Simulation summary

We ran r²SCAN on Sn₃TiS₄Se₄ (R3m) (remark: doubtful: it includes the strain energy of another functional's geometry) and found that its E_form is -0.64 eV per atom.
When orthorhombic nickel germanide (Pnma) is calculated with GGA-PBEsol (remark: doubtful: it includes the strain energy of another functional's geometry), the E_form is -0.37 eV per atom.
We ran rev-vdW-DF2 on AgPt3Au2 (C2) (remark: doubtful: it includes the strain energy of another functional's geometry) and found that its E_form is 0.03 eV per atom.
When Nb4W2Ta3Mo (Amm2) is calculated with GGA-PBE, the E_form is -0.05 eV per atom.
We ran r²SCAN on W₂CSi (P6̄m2) and found that its E_form is 0.02 eV per atom.
We ran GGA-PBE on a sheet of Sn2Pt2Se3S5 and found that its E_form is -0.38 eV per atom.
When TaNb₂TiO₈ (Pm) is calculated with WC (remark: doubtful: it includes the strain energy of another functional's geometry), the E_form is -2.75 eV per atom.
When Ti₂ZrHf₂N₅ (C2/m) is calculated with GGA-PBEsol, the E_form is -1.87 eV per atom.
When AgP₂VSe₆ (C2) is calculated with LDA (remark: doubtful: it includes the strain energy of another functional's geometry), the E_form is -0.21 eV per atom.
When TiHf₄C₅ (C2/m) is calculated with PET-MAD-S 1.6 (machine-learned potential), the E_form is -1.09 eV per atom.
We ran r²SCAN on cotunnite hafnia and found that its E_form is -3.81 eV per atom. In the lab, HfO2 (phase not stated) shows a formation enthalpy of -271 kcal/mol (298 K).
We ran PET-OMat-S (machine-learned potential) on Ca2ZnN2 (I4/mmm) and found that its E_form is -0.76 eV per atom. Experimentally, it has a formation enthalpy of -0.7854 eV/atom (powder, high-temperature oxide melt drop solution calorimetry).
We ran r²SCAN on Bi₂Sb₂S₃TeSe₂ (Cm) (remark: doubtful: it includes the strain energy of another functional's geometry) and found that its E_form is -0.26 eV per atom.
When K₄SeTe (R3̄m) is calculated with MACE-MPA-0 (machine-learned potential), the E_form is -1.07 eV per atom.
We ran MACE-MPA-0 (machine-learned potential) on Ni₄Pd₈PtCo₃ (R3m) and found that its E_form is 0.06 eV per atom.
When an ultrathin sheet of 1T-titanium diselenide (P3̄m1) (thickness 1 layer) is calculated with PBE+D3(BJ), the E_form is -1.00 eV per atom.